First-principles data

triclinic Ta3Sb5O16 in P1, triclinic | DFT (r2SCAN) | total magnetic moment per atom: 0.00 μB/atom
Te2SO7 in Pmn21 | hybrid DFT (HSE06) | calculated band-gap energy: 4.98 eV
rhombohedral CaZn(CO3)2 in R-3, rhombohedral | hybrid DFT (HSE06) | calculated Eg^dir: 7.12 eV
rhombohedral AIS (AgInS2) in R-3m, rhombohedral | DFT (r2SCAN) | enthalpy of formation: -0.53 eV atom⁻¹
α-dicesium molybdate | r2SCAN+rVV10 | mean atomic volume: 22.3 Å³/atom; vs lab value: volume = 23.15 Å³/atom (diffraction)
rhombohedral Co5Ga3As2 in R-3m, rhombohedral, no spin | r2SCAN+rVV10 | enthalpy of formation: 0.09 eV atom⁻¹
cubic MoSeI in F-43m, cubic | hybrid DFT (HSE06) | calculated Eg^dir: 1.87 eV | calculated band gap in the presence of spin-orbit coupling: 1.70 eV
orthorhombic W3ReSi8 in Cmmm, orthorhombic | DFT (r2SCAN) | bulk modulus K: 237 GPa
Mg2GeSe3 in P-3m1 | DD-r2SCANH with spin-orbit coupling | calculated band-gap energy: 1.67 eV
triclinic Ca2Mo3O8(001) surface in P-1, triclinic | r2SCAN+U | E_ads(H2O) on a metal or metalloid ion: -1.12 eV | E_ads(NH3) on a metal or metalloid ion: -1.05 eV | E_ads(H2O) − E_ads(NH3) on a metal or metalloid ion: -0.07 eV
Sr2ZnWO6 in P21/c, (10-2) surface | DFT (r2SCAN) | surface energy per unit area: 1.11 J/m^2
rhombohedral BaIn2Se2 in R-3m, rhombohedral | r2SCAN+rVV10 | mean atomic volume: 31.1 Å³/atom
cubic barium digermanide (BaGe2) in P4332, cubic | hybrid DFT (HSE06) | calculated band-gap energy: 0.46 eV; vs lab value: BaGe2 (orthorhombic, Pnma): band gap = 1.0 eV
orthorhombic CuTa3S6 in Cmc21, orthorhombic | DFT (r2SCAN) | ρ_calc: 6.97 g/cm³ | energy relative to the most stable decomposition products: 46 meV atom⁻¹ | E_coh: 5.63 eV atom⁻¹ | D(EF): 0.51 per eV per atom
rhombohedral BaPdPt2 in R-3m, rhombohedral | DFT-PBEsol | total magnetic moment per atom: 0.00 μB/atom
Ca7CuZn8O16 in P1 | r2SCANh | calculated band-gap energy: 2.54 eV
hexagonal GeMo3O8 in P63mc, hexagonal | hybrid DFT (HSE06) | enthalpy of formation: -1.76 eV atom⁻¹
tetragonal NaLaTi2Bi2O2 in P4/nmm, tetragonal | r2SCAN+rVV10 | enthalpy of formation: -1.83 eV atom⁻¹
tetragonal Ta3Co2Au2 in I4/mmm, tetragonal | DFT (r2SCAN) | enthalpy of formation: -0.12 eV atom⁻¹
monoclinic LiCa7Mg16F48 in P2, monoclinic | r2SCAN0 | ρ_calc: 2.88 g/cm³ | energy relative to the most stable decomposition products: 61 meV atom⁻¹
monoclinic Fe2O(NO3)4(001) surface in C2, monoclinic | r2SCAN+U+rVV10 | surface energy per unit area: 0.24 J/m^2
PbLu15W7TcO48 in P1 | r2SCANh | mean atomic volume: 11.9 Å³/atom
orthorhombic Mg2PtO4 in Imma, orthorhombic | DFT (r2SCAN) | ρ_calc: 6.62 g/cm³ | energy relative to the most stable decomposition products: 11 meV atom⁻¹ | E_coh: 4.91 eV atom⁻¹
Mn3SnBi in R-3m, (0001) surface | DFT (r2SCAN) | vacuum work function: 4.26 eV